Computed values

crystal & symmetry & case & theory & remark & result & measured \\
\hline
CoFe₃Ni₅Pt₃ & No. 25 & - & DFT (PBEsol) & - & lattice constant a 3.610 Å; lattice constant b 3.613 Å; lattice constant c 10.95 Å; density 12.85 g/cm³; mean distance to the nearest neighbour 2.554 Å; shortest distance from Fe to its first shell of neighbours 2.554 Å & - \\
Ga₄PSb₃ & No. 215 & - & DFT (PBEsol) & - & lattice constant a 5.942 Å; density 5.344 g/cm³; mean distance to the nearest neighbour 2.501 Å & - \\
Co & Fm-3m & - & DFT (PBEsol) & - & lattice constant a 3.463 Å; density 9.425 g/cm³; mean distance to the nearest neighbour 2.449 Å & a = 3.55 Å (β, fcc), density 8.8 g/cm³ (fcc, 298 K) \\
AlAs & Pa-3 & - & DFT (PBEsol) & - & lattice constant a 6.946 Å; density 4.039 g/cm³; mean distance to the nearest neighbour 2.428 Å & AlAs (phase not stated): density 3760 kg/m³ (4 K) \\
NbO₈Ru₂W & No. 10 & -0.8% biaxial strain in the (100) plane & DFT (PBE) & - & lattice constant a 4.880 Å; lattice constant b 2.891 Å; lattice constant c 9.561 Å; density 7.472 g/cm³; mean distance to the nearest neighbour 1.990 Å; shortest distance from Nb to its first shell of neighbours 2.002 Å & - \\
Mo₂NbS₈W & No. 25 & - & r2SCAN+D3(BJ) & - & lattice constant a 3.213 Å; lattice constant b 12.18 Å; lattice constant c 5.570 Å; density 5.525 g/cm³; mean distance to the nearest neighbour 2.409 Å; shortest distance from W to its first shell of neighbours 2.404 Å & - \\
Ru3Ir & Pmm2 & +4.5% biaxial strain in the (001) plane & DFT (PBE) & - & lattice constant a 2.851 Å; lattice constant b 4.511 Å; lattice constant c 4.612 Å; density 13.87 g/cm³; mean distance to the nearest neighbour 2.707 Å; shortest distance from Ir to its first shell of neighbours 2.710 Å & - \\
O₉Sr₃V₂W & No. 194 & - & PBE+U & - & lattice constant a 5.676 Å; lattice constant c 14.22 Å & - \\
TaAs & I41md & -0.5% biaxial strain in the (001) plane & DFT (PBEsol) & - & lattice constant a 3.415 Å; lattice constant c 11.67 Å; density 12.49 g/cm³; mean distance to the nearest neighbour 2.594 Å; shortest distance from As to its first shell of neighbours 2.594 Å; longest distance from As to its first shell of neighbours 2.600 Å & unstrained TaAs (body-centred tetragonal, I41md): a = 3.437, c = 11.656 Å (earlier structural studies) \\
alpha-O₃W & No. 130 & - & DFT (PBE) & - & lattice constant a 5.340 Å; lattice constant c 7.969 Å; density 6.775 g/cm³; mean distance to the nearest neighbour 1.842 Å & a = 5.288, c = 7.863 Å (diffraction); O3W (α): density 7.29 g/cm³ (theoretical (fully dense) density) \\
N₄NbRu₂V & No. 8 & +2.4% biaxial strain in the (001) plane & DFT (PBE) & - & lattice constant a 5.894 Å; lattice constant b 5.681 Å; lattice constant c 5.635 Å; density 8.109 g/cm³; mean distance to the nearest neighbour 2.058 Å; shortest distance from Ru to its first shell of neighbours 2.031 Å & - \\
HfO₄Zr & No. 4 & - & DFT (PBE) & - & lattice constant a 5.165 Å; lattice constant b 5.218 Å; lattice constant c 5.351 Å; density 7.795 g/cm³; mean distance to the nearest neighbour 2.088 Å; β of the conventional cell 99.66 ° & - \\
FeC2N2S2 & P-1 & - & rVV10 & - & lattice constant a 3.664 Å; lattice constant b 5.434 Å; lattice constant c 5.853 Å; density 2.612 g/cm³; mean distance to the nearest neighbour 1.417 Å; shortest distance from C to its first shell of neighbours 1.176 Å & - \\
rhombohedral KNbO₃ & - & - & DFT (PBEsol) & - & lattice constant a 5.657 Å; lattice constant c 6.945 Å; density 4.659 g/cm³; mean distance to the nearest neighbour 2.072 Å & KNbO3 (Amm2): density 4.59 g/cm³ (298 K) \\
Cl₄F₂Zr₃ & - & atomically thin sheet & DFT (PBEsol) & - & lattice constant a 5.609 Å; mean distance to the nearest neighbour 2.392 Å; height between the outermost atoms 3.564 Å; shortest distance from Cl to its first shell of neighbours 2.576 Å; longest distance from Cl to its first shell of neighbours 2.582 Å & - \\
AlGaP₂ & No. 160 & - & DFT (PBE) & - & lattice constant a 3.895 Å; lattice constant c 19.08 Å; density 3.154 g/cm³; mean distance to the nearest neighbour 2.383 Å & - \\
H₄Li₂Pt & No. 139 & - & DFT (PBEsol) & - & lattice constant a 4.729 Å; lattice constant c 5.702 Å; density 5.548 g/cm³; mean distance to the nearest neighbour 1.805 Å & - \\
Cu₂Se & No. 224 & - & DFT (PBEsol) & - & lattice constant a 5.148 Å; density 5.015 g/cm³; mean distance to the nearest neighbour 2.229 Å; shortest distance from Se to its first shell of neighbours 2.229 Å; longest distance from Se to its first shell of neighbours 2.229 Å & Cu2Se (berzelianite, Fm-3m): density 6.835 g/cm³ (X-ray) \\
baddeleyite-type NNbO & No. 14 & - & DFT (PBEsol) & - & lattice constant a 4.953 Å; lattice constant b 5.016 Å; lattice constant c 5.170 Å; density 6.455 g/cm³; mean distance to the nearest neighbour 2.003 Å; β of the conventional cell 100.0 ° & a = 4.97, b = 5.033, c = 5.193 Å (298 K, X-ray diffraction, on the paper's own axes) \\
Sc2AlIn3N6 & P1 & at 2.5 GPa & DFT (PBE) & - & lattice constant a 5.986 Å; lattice constant b 5.995 Å; lattice constant c 6.484 Å; density 5.280 g/cm³; mean distance to the nearest neighbour 2.025 Å; shortest distance from In to its first shell of neighbours 2.130 Å & - \\
Ag₂F₅Li₃ & No. 139 & at 1.5 GPa & DFT (PBEsol) & - & lattice constant a 2.916 Å; lattice constant c 23.90 Å; density 5.420 g/cm³; mean distance to the nearest neighbour 2.029 Å; shortest distance from Ag to its first shell of neighbours 2.328 Å; longest distance from Ag to its first shell of neighbours 2.328 Å & - \\
Pb₃S₂Te & No. 139 & -1% uniaxial strain along [001] & DFT-LDA & - & lattice constant a 4.285 Å; lattice constant c 17.84 Å; density 8.246 g/cm³; mean distance to the nearest neighbour 2.895 Å; shortest distance from Pb to its first shell of neighbours 2.847 Å; longest distance from Pb to its first shell of neighbours 3.119 Å & - \\
Mn2FeCo & Pmm2 & +1% uniaxial strain along [001] & DFT (PBE) & doubtful & lattice constant a 2.461 Å; lattice constant b 3.917 Å; lattice constant c 4.346 Å; density 8.905 g/cm³; mean distance to the nearest neighbour 2.421 Å; shortest distance from Mn to its first shell of neighbours 2.419 Å & - \\
MnHfNb2O8 & P2 & - & PBE+U & - & lattice constant a 4.880 Å; lattice constant b 5.840 Å; lattice constant c 5.174 Å; β of the conventional cell 91.00 ° & - \\
NbO₄V & No. 113 & no spin & DFT (PBE) & - & lattice constant a 4.748 Å; lattice constant c 5.830 Å; density 5.253 g/cm³; mean distance to the nearest neighbour 1.971 Å & - \\
CaO & - & at 3 GPa & r2SCAN meta-GGA & - & lattice constant a 4.770 Å; density 3.431 g/cm³; mean distance to the nearest neighbour 2.385 Å; shortest distance from O to its first shell of neighbours 2.385 Å; longest distance from O to its first shell of neighbours 2.385 Å; change in volume -2.400 % & CaO (Fm-3m) at ambient pressure: density 3.32 g/cm³ (293 K, approximate); CaO (fcc, Fm-3m) at ambient pressure: a = 4.811 Å (298 K) \\
Al₃BN₄ & No. 215 & - & DFT (PBEsol) & - & lattice constant a 4.196 Å; density 3.322 g/cm³; mean distance to the nearest neighbour 1.735 Å; shortest distance from B to its first shell of neighbours 1.649 Å; longest distance from B to its first shell of neighbours 1.649 Å & - \\
AlGaO₃ & No. 8 & +3% biaxial strain in the (100) plane & DFT (PBEsol) & - & lattice constant a 11.71 Å; lattice constant b 3.072 Å; lattice constant c 5.894 Å; density 4.695 g/cm³; mean distance to the nearest neighbour 1.839 Å; shortest distance from Ga to its first shell of neighbours 1.836 Å & - \\
NbS₅SeW₂ & - & atomically thin sheet, +1.5% uniaxial strain along a shortest lattice vector & DFT (PBE) & - & lattice constant a 3.322 Å; lattice constant b 16.95 Å; mean distance to the nearest neighbour 2.436 Å; height between the outermost atoms 3.282 Å; shortest distance from S to its first shell of neighbours 2.406 Å; longest distance from S to its first shell of neighbours 2.480 Å & - \\
Ca2FeMoBi4 & P-4m2 & - & DFT (PBE) & - & lattice constant a 4.424 Å; lattice constant c 10.87 Å; density 8.338 g/cm³; mean distance to the nearest neighbour 3.013 Å; shortest distance from Mo to its first shell of neighbours 2.812 Å; longest distance from Mo to its first shell of neighbours 3.128 Å & - \\
InGa3PAs3 & Pm & - & DFT (PBEsol) & - & lattice constant a 7.004 Å; lattice constant b 4.032 Å; lattice constant c 7.017 Å; density 5.154 g/cm³; mean distance to the nearest neighbour 2.435 Å; β of the conventional cell 109.5 ° & - \\
beta-GaHO₂ & - & - & DFT (PBE) & - & lattice constant a 3.004 Å; lattice constant b 4.393 Å; lattice constant c 4.995 Å; density 5.175 g/cm³; mean distance to the nearest neighbour 1.394 Å; shortest distance from Ga to another atom 1.964 Å & GaHO2 (orthorhombic, Pnma): density 5.23 g/cm³ (298 K) \\